{"formula": "HfZr2O6", "sg": "C2, no. 5", "case": "under uniaxial strain of -1.2% in the [100] direction", "xc": "PBE0@PBE", "theoretical smallest direct gap [eV]": 6.939}
{"formula": "alpha-quartz SiO2", "sg": "P3221, no. 154", "experiment": "SiO2 (P42/mnm): optical gap = 8.75 eV (single crystal, 290 K, optical absorption threshold)", "xc": "PBE+D3(BJ)", "theoretical smallest direct gap [eV]": 6.129}
{"formula": "ZrTi3O8", "sg": "P2/m, no. 10", "case": "-1% (010) biaxial strain", "xc": "DFT-HSE06", "theoretical smallest direct gap [eV]": 3.621}
{"formula": "Hf2ZrGeO8", "sg": "Pmm2, no. 25", "xc": "DFT-PBE", "theoretical smallest direct gap [eV]": 1.028}
{"formula": "CaPbTi2O6", "sg": "P4/mmm, no. 123", "xc": "HSE03", "theoretical smallest direct gap [eV]": 2.527}
{"formula": "wurtzite InN", "experiment": "band gap = 0.7 eV (photoluminescence)", "xc": "PBE0", "theoretical smallest direct gap [eV]": 1.393}
{"formula": "PbGeO3", "sg": "R32, no. 155", "xc": "HSE06@PBE", "theoretical smallest direct gap [eV]": 2.027}
{"formula": "BiOF", "sg": "Pbcm", "experiment": "BiOF (P4/nmm): band gap = 3.64 eV (optical gap)", "xc": "DFT (LDA)", "theoretical smallest direct gap [eV]": 2.890}
{"formula": "PbSn4Te5", "sg": "I4/mmm, no. 139", "xc": "DFT-HSE06", "theoretical smallest direct gap [eV]": 0.372}
{"formula": "β-Si3N4", "case": "-2% (10-10) biaxial strain", "experiment": "unstrained Si3N4 (cubic spinel, Fd-3m): band gap = 4.8 eV (powder, soft X-ray absorption and emission spectroscopy)", "xc": "DFT-PBE", "theoretical smallest direct gap [eV]": 4.715}
{"formula": "Ge3Si", "sg": "R3m, no. 160", "xc": "PBE0@PBE", "theoretical smallest direct gap [eV]": 1.561}
{"formula": "YSc3O6", "sg": "R3, no. 146", "xc": "LAK", "theoretical smallest direct gap [eV]": 5.093}
{"formula": "Ba2SrTi3O9", "sg": "Amm2, no. 38", "case": "+1.6% (001) biaxial strain, out-of-plane dimension fixed", "xc": "DFT-PBEsol", "theoretical smallest direct gap [eV]": 2.405}
{"formula": "Ge3SiO8", "sg": "R-3, no. 148", "case": "+2.4% (0001) biaxial strain, out-of-plane dimension fixed", "xc": "r²SCAN+D3(BJ)", "theoretical smallest direct gap [eV]": 1.637}
{"formula": "cubic BaZrO3", "sg": "Pm-3m, no. 221", "case": "under uniaxial strain of +2% in the [111] direction", "experiment": "unstrained BaZrO3 (cubic perovskite, Pm-3m): smallest direct gap = 5.3 eV (Γ-Γ)", "xc": "HSE06@PBE", "theoretical smallest direct gap [eV]": 5.165}
{"formula": "2H-ZnS", "experiment": "band gap = 3.91 eV (2H, 2 K, gap at Gamma)", "xc": "HSE06@PBE", "theoretical smallest direct gap [eV]": 3.373}
{"formula": "HgCdS2", "sg": "P63mc, no. 186", "case": "[0001]–[11-20] shear strain: +0.75%", "xc": "B3PW91", "theoretical smallest direct gap [eV]": 1.345}
{"formula": "In3ScAl2N6", "sg": "P31m, no. 157", "xc": "DFT-HSE06", "theoretical smallest direct gap [eV]": 2.464}
{"formula": "LaYTe3", "sg": "P3m1", "xc": "GW (G₀W₀@PBE)", "theoretical smallest direct gap [eV]": 1.524}
{"formula": "ScGe2SbTe5", "sg": "P3m1, no. 156", "case": "+1% (0001) biaxial strain", "xc": "DFT-PBE", "theoretical smallest direct gap [eV]": 0.408}
{"formula": "c-BN", "case": "+1.5% (111) biaxial strain", "experiment": "BN (hexagonal (layered), P63/mmc): smallest direct gap = 6.42 eV (film, 300 K, photocurrent excitation spectroscopy)", "xc": "B3LYP", "theoretical smallest direct gap [eV]": 10.64}
{"formula": "YLuO3", "sg": "P3m1, no. 156", "case": "-3% (0001) biaxial strain, out-of-plane dimension fixed", "xc": "SCAN", "theoretical smallest direct gap [eV]": 5.020}
{"formula": "Y2O3", "sg": "R-3c, no. 167", "experiment": "Y2O3 (Ia-3): band gap = 5.6 eV (approximate)", "xc": "DFT (LDA)", "theoretical smallest direct gap [eV]": 4.519}
{"formula": "KLaTi2O6", "sg": "P4/mmm, no. 123", "case": "lattice parameters set to KLaHf2O6 values", "xc": "DFT-r2SCAN", "theoretical smallest direct gap [eV]": 2.233}
{"formula": "GeSi2O6", "sg": "C2, no. 5", "case": "[100]–[010] shear strain: +3%", "xc": "HSE06@PBE", "theoretical smallest direct gap [eV]": 6.640}
{"formula": "Be3ZnO4", "sg": "Pm, no. 6", "xc": "GW (G₀W₀@PBE)", "theoretical smallest direct gap [eV]": 6.126}
{"formula": "In2PI", "sg": "R3m, no. 160", "case": "pressure: 2 GPa", "xc": "HSE06@PBE", "theoretical smallest direct gap [eV]": 1.626}
{"formula": "BaPbTi2O6", "sg": "Pmm2, no. 25", "xc": "DFT-HSE06", "theoretical smallest direct gap [eV]": 3.966}
{"formula": "rhombohedral Bi2Se3", "sg": "R-3m", "experiment": "band gap = 0.27 eV (tetradymite, 298 K)", "xc": "DFT-PBEsol", "remark": "doubtful: the gap is so narrow that the bands may be crossed or inverted", "theoretical smallest direct gap [eV]": 0.084}
{"formula": "ScCu2GaO4", "sg": "P2/m, no. 10", "xc": "DFT-r2SCAN", "theoretical smallest direct gap [eV]": 1.678}
{"formula": "SnPtS4", "sg": "Imma", "case": "+4.5% shear strain between [100] and [010]", "xc": "HSE06@PBE", "theoretical smallest direct gap [eV]": 1.823}
{"formula": "Li2NbSbO6", "sg": "R-3, no. 148", "xc": "DFT-PBEsol", "theoretical smallest direct gap [eV]": 3.107}